A 2D form of Si4Ge2As3P3 was studied in DFT-PBEsol (remark: doubtful), where its CBM depth below vacuum equals 3.9 eV.

orthorhombic HfVO4 (Pmc21, no. 26) (ε = +1% along [001], all other strain components zero) was studied in MACE-MPA-0 (machine-learned potential), where its E(ε) − E(0) equals 0.969 meV per atom and its longitudinal stress in uniaxial tension (+) or compression (−) equals 1.639 GPa.

monoclinic AgH4YO4 (P2/m, no. 10) (with the lattice vectors of AgH4BiO4) was studied in PBE+D3(BJ), where its calculated bandgap energy equals 1.5 eV.

Within DFT-PBE, tetragonal ordered Sn0.2Si0.8C (I-4m2, no. 119) (-0.75% (100) biaxial strain) (remark: doubtful) is found to have a direction-averaged hole mass mh (harmonic mean) of 0.533 m0.

Within DFT-PBEsol, cubic MgAuSn (F-43m, no. 216) (with the lattice vectors of MgCuSn) is found to have a density of states N(E) averaged over approximately EF ± 0.2 eV of 0.303 states/eV per atom and a mean carrier speed at the Fermi energy of 11.32 10⁵ m/s.

beta-Ag2Te (P21/c, no. 14) (+0.75% (001) biaxial strain) was studied in DFT (LDA), where its density of states N(E) averaged over approximately EF ± 0.4 eV equals 0.152 states/eV per atom.

full-Heusler TiFe2Sn (-0.5% (001) biaxial strain) was studied in DFT-PBEsol, where its E(ε) − E(0) equals 0.949 meV per atom and its average in-plane stress (tensile positive) equals -2.013 GPa.

A 2D form of Sn2PNCl2 was studied in DFT-PBEsol (remark: doubtful), where its CBM depth below vacuum equals 5.1 eV.

trigonal GeSi2 (P3m1, no. 156) was studied in DFT-HSE06, where its calculated minimum direct energy gap equals 1.601 eV.

Within Stillinger-Weber (force field), tetragonal ordered HgSe0.25Te0.75 (I-42m, no. 121) is found to have an elastic tensor component C44 of 18.61 GPa, a Poisson's ratio from the Hill-averaged bulk and shear moduli of 0.346, a vL (polycrystal) of 2.822 km/s, an isotropic aggregate VS of 1.371 km/s and a θD from the mean sound velocity of 144.1 K.

Within HSE06@PBE, orthorhombic TaNbO5 (Pmc21, no. 26) is found to have a calculated bandgap energy of 4.6 eV.

Within DFT-PBE, rhombohedral KBiO2 (R-3m, no. 166) (5 GPa) is found to have a mean atomic volume of 17 Å^3/atom. As measured, KBiO2 (C2/c) at ambient pressure has a volume of 18.92 Å³/atom (diffraction).

Within r²SCANh, tetragonal PbZrO3 (I4/m, no. 87) (with the lattice vectors of PbTiO3) is found to have a calculated bandgap energy of 3.0 eV.

Within DFT-r2SCAN, A15 Nb3Si (Pm-3n, no. 223) is found to have a calculated bandgap energy of 0.0 eV. Experiment gives Nb3Si (Pm-3n) a band gap of 0 eV (A15, a metal, no gap).

YAl3N4 (C2/m) (on the lattice of YSc3N4) was studied in DFT-PBE, where its direction-averaged hole mass mh (harmonic mean) equals 0.404 m0.

Within DFT-PBE, wurtzite ZnTe (P63mc, no. 186) (+1% (0001) biaxial strain) is found to have a lowest optical-branch frequency at the BZ center (negative for an imaginary mode) of 39.30 cm⁻¹.